Within DFT (r2SCAN), Sc2Ge in Pnma is found to have a formation energy of -0.7 eV/atom.
Within DFT (r2SCAN), CaSi2O5 in P-1 is found to have a bulk modulus of 136 GPa. When CaSi2O5 (C2/c) is measured, the bulk modulus is 178.2 GPa (single crystal, single-crystal X-ray diffraction to 5.9 GPa).
Within DFT (LDA), a (101)-oriented Ti2Ta3Mo4 surface in I4/mmm is found to have a surface energy of 2.9 J/m2.
Mn3Fe in Immm was studied in DFT (r2SCAN), where its bulk modulus equals 90 GPa.
a (221)-oriented Ti3GaC4 surface in Pm-3m was studied in DFT (r2SCAN), where its surface energy equals 1.4 J/m2.
Within DFT (r2SCAN), Pt6As in P4/mmm is found to have a density of 18.48 g/cm³, an energy above competing phases of 49 meV/atom, a cohesive energy of 5.34 eV/atom and a states at Fermi level of 0.63 per eV per atom.
Within r2SCAN+rVV10, Pr2C2S in C2/m is found to have a volume of 20 Å³/atom.
Within DFT (r2SCAN), Ag2FeSnSe4 in I-4 is found to have a formation energy of -0.3 eV/atom. In the lab, Ag2FeSnSe4 (phase not stated) shows a formation enthalpy of -251.8 kJ/mol (298 K, first of two phase regions, EMF of galvanic cells).
Within r2SCAN with spin-orbit coupling, ZnInGaTe4 in I-4 is found to have a split-off energy of the valence edge in r2SCAN of 0.833 eV, a spin splitting at the valence edge in r2SCAN of 0.000 meV, a linear coefficient of the valence edge's spin splitting in r2SCAN of 0.20 eV Å, a share of Rashba's pattern in the valence edge's spins in r2SCAN of 0.00 % and a spin splitting at the conduction edge in r2SCAN of 0.000 meV.
Within DFT (r2SCAN), La5Ir2 in C2/c is found to have a bulk modulus of 45 GPa.
Within hybrid DFT (HSE06), KAg7Ta4Nb4O24 in I4mm is found to have a formation energy of -2.1 eV/atom.
WMo2O6 in P42/mnm was studied in DFT (r2SCAN), where its volume equals 11 Å³/atom.
Within DFT (r2SCAN), Zr6P2N in C2/m is found to have a shear modulus of 80 GPa and a Young's modulus of 204 GPa.
Within DFT (r2SCAN), Cs12Pb11SiBr24Cl12 in P1 is found to have a calculated band gap of 2.9 eV.
Within DFT (r2SCAN), AlSiSe3 in P-31m is found to have an electronic permittivity by r2SCAN of 6.91.
Within HSE06+D3, PbBi2Se4 in R-3m is found to have a formation energy of -0.5 eV/atom.